Computed values

Q: What does PET-OMat-S (machine-learned potential) give for tetragonal SnHfO$_{4}$ (#109)?
A: The volume is 12.7 Å³/atom.

Experimentally, PbTe (Fm-3m) has a volume of 33.36 Å³/atom (120 K, diffraction).
Task: estimate the PET-OMat-S (machine-learned potential) result for rock-salt PbTe.
Answer: volume 35.5 Å³/atom

As measured, HfNBr (Pmmn) has a volume of 21.12 Å³/atom (diffraction).
Q: What does PBE+D3(BJ) give for α-HfNBr?
A: The volume is 21.1 Å³/atom.

When Sb2Se3 (Pnma) is measured, the volume is 26.92 Å³/atom (diffraction).
Q: What does SevenNet-l3i5+D3(BJ) (machine-learned potential) give for rhombohedral Sb$_{2}$Se$_{3}$?
A: The volume is 25.9 Å³/atom.

Task: estimate the DFT-PBE result for monoclinic Zr$_{4}$PtPd$_{3}$Si$_{4}$ (#6).
Answer: volume 16.6 Å³/atom

Q: What does DFT-PBE give for Ta4N5 (I4/m)?
A: The volume is 11.3 Å³/atom.

Task: estimate the PET-OMAD-S (machine-learned potential) result for monoclinic ordered Zn$_{0.75}$Cd$_{0.25}$S$_{0.75}$Se$_{0.25}$ (#8).
Answer: volume 21.3 Å³/atom

Task: estimate the optB88-vdW result for LaScY2O6 (Cm).
Answer: volume 13.9 Å³/atom

Q: What does PBE+D3(BJ) give for trigonal SnHfS$_{2}$Te$_{2}$ (#156)?
A: The volume is 26.2 Å³/atom.

Task: estimate the DFT (LDA) result for tetragonal Na$_{2}$InAgH$_{4}$O$_{4}$ (#121) (remark: doubtful: it relaxed to a cell whose proportions differ from the given one's by over 8%).
Answer: volume 10.6 Å³/atom

Task: estimate the PET-OMAD-S (machine-learned potential) result for trigonal GeSiCSn (#156).
Answer: volume 18.3 Å³/atom

Q: What does DFT-PBE give for tetragonal ordered Cs$_{0.5}$Li$_{0.5}$Br$_{0.5}$Cl$_{0.5}$ (#129)?
A: The volume is 32.3 Å³/atom.

Task: estimate the DFT-r2SCAN result for monoclinic ordered Mg$_{1.5}$Zn$_{1.5}$Al$_{2}$N$_{4}$ (#5).
Answer: volume 11.2 Å³/atom

Q: What does PET-MAD-S 1.6 (machine-learned potential) give for Nb2AsP (Pc)?
A: The volume is 16.8 Å³/atom.

Q: What does PET-OMat-S (machine-learned potential) give for triclinic Si$_{3}$GeCSn (#1)?
A: The volume is 19.1 Å³/atom.

Experimentally, KFeCl3 (Pnma) has a volume of 23.70 Å³/atom (diffraction).
Q: What does MACE-MPA-0 (machine-learned potential) give for orthorhombic KFeCl$_{3}$ (#62)?
A: The volume is 25.1 Å³/atom.

Q: What does DFT-PBE give for MnTiP2 (P-3m1)?
A: The volume is 14.4 Å³/atom.

Measurements on PbZrO3 (Amm2) find a volume of 14.36 Å³/atom (diffraction).
Task: estimate the SevenNet-0 (machine-learned potential) result for orthorhombic PbZrO$_{3}$ (#38).
Answer: volume 15.2 Å³/atom

Task: estimate the DFT-PBEsol result for GaAl2P3 (Imm2).
Answer: volume 20.4 Å³/atom

Task: estimate the EAM (force field) result for Pt2Ni2Pd (Cm).
Answer: volume 13.2 Å³/atom

Q: What does DFT-PBEsol give for Dy2TaNbO8 (P2) (remark: doubtful: the cells may be in different spin or electronic states, so their differences needn't come from the stated change)?
A: The volume is 12.1 Å³/atom.

Q: What does SCAN give for trigonal ordered K$_{1.5}$Na$_{0.5}$TeO$_{3}$ (#147)?
A: The volume is 18.1 Å³/atom.

Task: estimate the DFT-r2SCAN result for monoclinic ordered Cd$_{0.8}$Hg$_{0.2}$Te$_{0.2}$Se$_{0.8}$ (#8).
Answer: volume 30.2 Å³/atom

Task: estimate the DFT (LDA) result for monoclinic ordered In$_{0.5}$Al$_{0.25}$Ga$_{0.25}$N (#6).
Answer: volume 12.8 Å³/atom

Q: What does DFT-PBE give for TaFe (Pm-3m)?
A: The volume is 14.4 Å³/atom.

In the lab, SnO2 (P42/mnm) shows a volume of 11.91 Å³/atom (diffraction).
Task: estimate the PET-MAD-S 1.6 (machine-learned potential) result for tetragonal rutile SnO$_{2}$.
Answer: volume 12.1 Å³/atom

Q: What does PET-MAD-S 1.6 (machine-learned potential) give for NbW3Si3Ge (Pmm2)?
A: The volume is 15.0 Å³/atom.

When InP (F-43m) is measured, the volume is 25.03 Å³/atom (diffraction).
Task: estimate the SCAN result for zinc-blende InP.
Answer: volume 25.4 Å³/atom

Task: estimate the MACE-MPA-0 (machine-learned potential) result for orthorhombic GeSc$_{2}$SeTe$_{3}$ (#44).
Answer: volume 28.6 Å³/atom

Task: estimate the EAM (force field) result for TaAl (R-3m) (remark: doubtful: it relaxed to a cell whose proportions differ from the given one's by over 8%).
Answer: volume 17.6 Å³/atom

Task: estimate the DFT-PBEsol result for Cu5Zn (P-3m1).
Answer: volume 11.8 Å³/atom

Measurements on NbCl4 (C2/m) find a volume of 24.57 Å³/atom (diffraction).
Q: What does PBE+D3(BJ) give for NbCl4 (C2/m)?
A: The volume is 24.1 Å³/atom.